We ran r2SCAN meta-GGA on an Y-on-Sr substitution (Y_Sr) in SrLa₂Ag in No. 99 (1 in 8) and found that its lattice constant a is 3.812 Å, its lattice parameter c is 9.519 Å, its doped-site bond distance d_avg, averaged over the 13 nearest neighbours is 3.688 Å and its change in average atomic volume is -1.823 %.
When a C-on-N substitution (C_N) in alpha-lithium nitride (1 in 8) is calculated with r2SCAN meta-GGA, the lattice constant a is 3.653 Å, the lattice parameter c is 3.868 Å, the doped-site bond distance d_avg, averaged over the 8 nearest neighbours is 2.114 Å and the change in average atomic volume is 2.715 %.
We ran HSE06 hybrid DFT on Zn₅S₂SeTe₂ in No. 8 and found that its lattice constant a is 13.55 Å, its unit cell dimension b is 4.084 Å and its lattice parameter c is 9.975 Å.
We ran r2SCAN meta-GGA on ScCuHfSe₄ in No. 74 and found that its lattice constant a is 7.695 Å, its unit cell dimension b is 7.715 Å and its lattice parameter c is 10.89 Å.
When TiSn₂PtS₈ in No. 164 is calculated with r2SCAN+D3(BJ), the lattice constant a is 3.572 Å and the lattice parameter c is 22.81 Å.
When a Si-on-Ga substitution (Si_Ga) (3-fold site) in SrGa₆ in No. 123 (1 in 24) is calculated with r2SCAN meta-GGA, the lattice constant a is 4.345 Å, the lattice parameter c is 7.710 Å, the doped-site bond distance d_avg, averaged over the 3 nearest neighbours is 2.483 Å and the change in average atomic volume is -0.378 %.
Experimentally, La3Cu3Sb4 (I-43d) has a = 9.83 Å. We ran r2SCAN meta-GGA on La₃Cu₃Sb₄ in No. 220 and found that its lattice constant a is 9.889 Å.
We ran r2SCAN meta-GGA on Co substituting for Pd in PdCuGaO4 in Imma (1 in 4) and found that its lattice constant a is 5.908 Å, its unit cell dimension b is 5.973 Å, its lattice parameter c is 8.348 Å, its doped-site bond distance d_avg, averaged over the 6 nearest neighbours is 1.928 Å and its change in average atomic volume is -2.398 %.
We ran r2SCAN meta-GGA on an In-on-Zn substitution (In_Zn) (next to 4 Hf, 4 Y and 3 Zn) in Y₂Hf₃Zn₂ in No. 160 (1 in 8) and found that its lattice constant a is 4.987 Å, its lattice parameter c is 22.11 Å, its doped-site bond distance d_avg, averaged over the 11 nearest neighbours is 3.170 Å and its change in average atomic volume is 1.391 %.
We ran HSE06 hybrid DFT on CsBiO₂ in No. 15 and found that its lattice constant a is 8.372 Å, its unit cell dimension b is 9.718 Å and its lattice parameter c is 5.965 Å.
We ran r2SCAN meta-GGA on BaYIn2 in P4/mmm and found that its lattice constant a is 3.982 Å, its lattice parameter c is 8.071 Å, its ρ is 5.915 g cm⁻³, its average nearest-neighbor distance is 3.368 Å and its minimum atomic pair distance r_min is 3.258 Å.
When a Si-on-Al substitution (Si_Al) (site 1 of 2) in Ta₂Ru₅Al₃ in No. 2 (1 in 9) is calculated with r2SCAN meta-GGA, the lattice constant a is 4.318 Å, the unit cell dimension b is 5.279 Å, the lattice parameter c is 6.833 Å, the doped-site bond distance d_avg, averaged over the 8 nearest neighbours is 2.601 Å and the change in average atomic volume is -0.469 %.